DFT results

Calculations on monoclinic Ga$_2$Al$_2$GeO$_8$ in C2/m, no. 12 with PBEsol yield a compression modulus of 174 GPa.
Calculations on orthorhombic TiMo in Pmm2, no. 25 with r2SCAN yield a cell volume per atom of 16.0 Å3/atom.
Calculations on bcc Fe in Im$\bar{3}$m, no. 229 with PBEsol yield a magnetic moment of 2.19 Bohr magnetons per atom. Experiment gives Fe (Im-3m) a saturation moment per atom of 2.219 μB (bcc, extrapolated to 0 K).
Calculations on orthorhombic Cr$_2$WMoN$_4$ in Pmm2, no. 25 (ε$_{biax}$ = +0.75% in the (001) plane) with SevenNet-0 (machine-learned potential) yield a cell volume per atom of 9.6 Å3/atom.
Calculations on tetragonal Fe$_2$Co$_3$Ni$_3$ in P$\bar{4}$m2, no. 115 (under biaxial strain of -2.4% in the (001) plane, other dimensions fixed) with PBE yield a density of states N(E) averaged over approximately E$_F$ ± 0.2 eV of 0.751 states/eV per atom, a spin polarization near E$_F$ of -56.25 %, a largest atomic spin magnetic moment of 2.682 Bohr magnetons, a total energy per atom referenced to zero strain of 18.45 meV atom⁻¹ and a mean biaxial stress (tension positive) of -11.75 GPa.
With LDA, we obtain for Pb5S4Te in I4/m a cell volume per atom of 26.1 Å3/atom.
Calculations on 2H-WS2 in P63/mmc with GFN1-xTB (tight binding) (remark: doubtful: it relaxed to a cell whose proportions differ from the given one's by over 8%) yield a c$_{33}$ of 81.80 GPa, a c$_{44}$ of 12.33 GPa and a Poisson's ratio ν$_H$ in the Hill approximation of 0.256.
Calculations on cubic BeAu in Pm$\bar{3}$m, no. 221 with r2SCAN yield a theoretical E$_{gap}$ of 0.00 eV. Measurements on BeAu (P213) find a band gap of 0 eV (a metal, no gap).
With LDA, we obtain for CaCoNiAs2 in I-4m2 (-2% biaxial strain in the (110) plane) a magnetic moment of 0.08 Bohr magnetons per atom.
With AM05, we obtain for Ga2AlPAs2 in P3m1 (+1.5% biaxial strain in the (11-20) plane, other dimensions held) an electron effective mass m* of 0.06 m_e.
With PBEsol, we obtain for monoclinic AgAlAs2P2 in C2 (remark: doubtful) a mean high-frequency relative permittivity of 15.21 and a direction-averaged n(0) of 3.900.
Calculations on cubic Sr$_3$PCl$_3$ in Pm$\bar{3}$m, no. 221 with r2SCAN yield a direction-averaged hole mass m$_h$ (harmonic mean) of 0.446 m_e.